DFT results

- PtCoCa₂N (space group #123): r2SCAN meta-GGA average DOS within approximately ±0.2 eV of the Fermi level 0.404 states/eV per atom, Voigt–Reuss–Hill shear modulus 48.38 GPa, E_VRH 124.5 GPa, elastic stiffness c11 152.8 GPa, elastic stiffness c12 36.79 GPa, elastic stiffness c13 53.48 GPa
- quartz (SiO₂) (space group #154): DFT-LDA mean high-frequency relative permittivity 2.490, directionally averaged long-wavelength refractive index 1.578, signed birefringence (nε − nω) 0.010 [expt.: electronic permittivity 2.4 (α-quartz), refractive index 1.5442 (α-quartz, at 589.2 nm), size of the birefringence 0.009 (quartz, approximate value)]
- AuCa₂ (space group #139), with the lattice vectors of Ca₂Rh: TM (remark: doubtful) average DOS within approximately ±0.2 eV of the Fermi level 0.731 states/eV per atom
- SnAg₂SrGe (space group #44): PET-OMat-S (machine-learned potential) enthalpy of formation -0.3 eV/atom
- Mg4AlSn (space group P4/mmm): MS-B86bl average DOS within approximately ±0.2 eV of the Fermi level 0.343 states/eV per atom
- B2AsN (space group P-4m2), +1.5% biaxial strain in the (001) plane: r2SCAN meta-GGA energy difference ΔE with respect to the unstrained lattice 5.855 meV atom⁻¹, mean biaxial stress (tension positive) 6.394 GPa
- Ca₂Cs₄Te₃S (space group #8): HSE12 V/N 48 Å3/atom
- CoTeI (space group Pmmn), +0.8% uniaxial strain along [100]: rVV10 (remark: without LO-TO splitting) maximum zone-center phonon frequency (no LO-TO splitting) 229 cm^-1
- Y4Al3GaO12 (space group P-1): DFT (PBEsol) low-frequency dielectric constant 18
- Ag₂GeTe₂S (space group #36), at 2 GPa: r2SCAN meta-GGA V/N 27 Å3/atom
- Cu₄Ti₃ (space group #139): PET-OMat-S (machine-learned potential) enthalpy of formation -0.1 eV/atom [expt.: formation enthalpy -68 kJ/mol (calorimetry)]
- trigonal Se (space group #152), biaxial ε∥ = -2.25%, (101̄0) plane: PET-OMat-S+D3(BJ) (machine-learned potential) (remark: without LO-TO splitting) maximum zone-center phonon frequency (no LO-TO splitting) 212 cm^-1 [expt.: unstrained Se (P3221): highest zone-centre phonon 237 cm⁻¹ (Raman-active A1 mode)]